Cs4Tl4Te4SeS (No. 2), -2.25% (001) biaxial strain by PET-OMat-S+D3(BJ) (machine-learned potential) → volume 42 Å³/atom
Ag8Cu (No. 12), +3% (100) biaxial strain by r2SCAN meta-GGA → DOS near E_F (about ±0.2 eV) 0.254 states/eV per atom, total energy per atom referenced to zero strain 14.01 meV atom⁻¹, average in-plane stress (tensile positive) 4.335 GPa
Cs4Li2PBi (No. 38) by DFT (PBEsol) → lowest zone-center optical phonon frequency (negative if imaginary) 34.44 cm⁻¹, onset of the high-absorption region (α ≥ 10/μm) 1.705 eV, 589 nm reflectivity 37.35 %, refractive index at a wavelength of 589 nm 3.432, extinction coefficient at 589 nm 1.506, refractive index at a wavelength of 193 nm 1.011
C4H5NO4Se (P-1) by r2SCAN+D3(BJ) (remark: doubtful: it includes the strain energy of another functional's geometry) → formation energy per atom -0.3 eV/atom
Ba2YAgO4 (P4/mmm) by DFT (PBEsol) → electron band mass 1.24 m0
K3Ag2AuAs2 (C2/m), +1.2% biaxial strain in the (001) plane by r2SCAN meta-GGA → volume 28 Å³/atom
strontium oxide (No. 221), at p = 20 GPa by rSCAN → electron band mass 0.46 m0 [experiment: SrO (Fm-3m) at ambient pressure: electron mass = 0.77 m_e (polaron, Hall mobility)]
silver (No. 229), +3.6% strain along the [001] axis, no transverse cell relaxation by HSE06 hybrid DFT → DOS near E_F (about ±0.2 eV) 0.244 states/eV per atom, average band velocity magnitude at E_F 16.20 10⁵ m/s
wolframite-type indium vanadate by r2SCAN meta-GGA → minimum first-shell coordination distance d_min of O 1.743 angstrom, maximum first-shell bond length around oxygen 2.328 angstrom
Sn2GeTe3 (No. 71) by r2SCAN meta-GGA → volume 30 Å³/atom
AgAlSiTe4 (No. 82) by r2SCAN meta-GGA → volume 31 Å³/atom
Ti2FePt9 (No. 123) by EAM (force field) (remark: not the ground state; without LO-TO splitting) → maximum zone-center phonon frequency (no LO-TO splitting) 245 cm⁻¹
Cd2Ge2PBi2As (P1) by DFT (PBEsol) → volume 28 Å³/atom
CsKO8BrCl (No. 160) by evGW0+BSE → lowest direct exciton binding energy 3.731 eV, energy of the first bright exciton 6.771 eV, onset of the high-absorption region (α ≥ 10/μm) 6.667 eV, 589 nm reflectivity 3.685 %, refractive index at a wavelength of 589 nm 1.475
Ti4NiAg (P4/mmm), +1% biaxial strain in the (110) plane by HSEsol → DOS near E_F (about ±0.2 eV) 0.494 states/eV per atom, total energy per atom referenced to zero strain 1.694 meV atom⁻¹, average in-plane stress (tensile positive) 1.670 GPa
Nb2C (P-3m1) by MS1 (remark: doubtful: it includes the strain energy of another functional's geometry) → formation energy per atom -0.5 eV/atom [experiment: Nb2C (β): formation enthalpy = -195 kJ/mol (298.15 K)]
W3Cr3C2N4 (No. 156) by MACE-MPA-0 (machine-learned potential) → lowest zone-center optical phonon frequency (negative if imaginary) -138.1 cm⁻¹
Pr2Zr2O5S2 (No. 139) by PBEsol+SOC → magnetic moment per atom 0.4 μB per atom
BaAgCuSb2 (P4/nmm) by HSE06 hybrid DFT → DOS near E_F (about ±0.2 eV) 0.297 states/eV per atom
CB4Cl6O (R3m) by r2SCAN+D3(BJ) → theoretical electronic band gap 4.5 eV
HfZn3Ga3 (No. 166), under biaxial strain of -1.5% in the (0001) plane, other dimensions fixed by PET-MAD-S 1.6 (machine-learned potential) → total energy per atom referenced to zero strain 5.794 meV atom⁻¹, average in-plane stress (tensile positive) -3.617 GPa
CuNbO3 (No. 14), under biaxial strain of +2% in the (001) plane, other dimensions fixed by r2SCAN meta-GGA → theoretical electronic band gap 0.9 eV [experiment: unstrained CuNbO3 (C2/m): band gap = 1.89 eV (powder, diffuse reflectance)]
Au2SnBi (No. 156), cell parameters taken from Cu2SnBi by r2SCAN meta-GGA → DOS near E_F (about ±0.4 eV) 0.326 states/eV per atom
FeCo10Ni (No. 25), at p = 20 GPa by HSEsol → DOS near E_F (about ±0.4 eV) 0.306 states/eV per atom, spin polarization near E_F -38.26 %, maximum atom-resolved spin moment 3.024 μ_B